Q: What does PBE give for NiAs-type CrTe?
A: The atomic volume is 23.2 Å^3/atom.
Experiment gives it a volume of 21.31 Å³/atom (diffraction).

Task: estimate the PBE result for Bi2TlAlO6 (P4/mmm).
Answer: atomic volume 13.5 Å^3/atom

Q: What does r2SCAN give for SiGe (P63/mmc)?
A: The atomic volume is 17.8 Å^3/atom.

Task: estimate the PBE result for ordered Zr0.25Ti0.75O2 (Cm) (-3% biaxial strain parallel to (100)).
Answer: atomic volume 12.5 Å^3/atom

Q: What does MACE-MPA-0 (machine-learned potential) give for Y2Sc2InGa2N7 (Imm2) (-1% biaxial strain parallel to (010))?
A: The atomic volume is 12.1 Å^3/atom.

Task: estimate the EAM (force field) result for TaMo (Cmmm) (+0.75% biaxial strain parallel to (100)).
Answer: atomic volume 16.8 Å^3/atom

Task: estimate the PBE result for TaWC (P3m1).
Answer: atomic volume 13.3 Å^3/atom

Task: estimate the PBEsol result for PtPdAu2 (P2/m) (uniaxial [100] strain of -0.75%).
Answer: atomic volume 15.8 Å^3/atom

Task: estimate the rigid-ion Morse (force field) result for SnGe2O6 (C222).
Answer: atomic volume 19.2 Å^3/atom

Task: estimate the MACE-MPA-0 (machine-learned potential) result for KGdIr2S6 (P4/mmm).
Answer: atomic volume 20.5 Å^3/atom

Task: estimate the SevenNet-0+D3(BJ) (machine-learned potential) result for Bi5SbSe4Te5 (P3m1).
Answer: atomic volume 30.8 Å^3/atom

Q: What does LDA give for Ti3SiSe8 (C2/m)?
A: The atomic volume is 20.6 Å^3/atom.

Task: estimate the PBEsol result for ordered Zr0.25Hf0.75Si (Cmc21).
Answer: atomic volume 16.8 Å^3/atom

Task: estimate the MACE-MPA-0 (machine-learned potential) result for NiMoP2 (P63/mmc) (uniaxial [0001] strain of +1.2%).
Answer: atomic volume 13.4 Å^3/atom

Q: What does r²SCAN+rVV10 give for Mo3ReTe8 (Pmm2)?
A: The atomic volume is 25.7 Å^3/atom.

Q: What does LDA give for Ni2Sn (P63/mmc)?
A: The atomic volume is 13.0 Å^3/atom.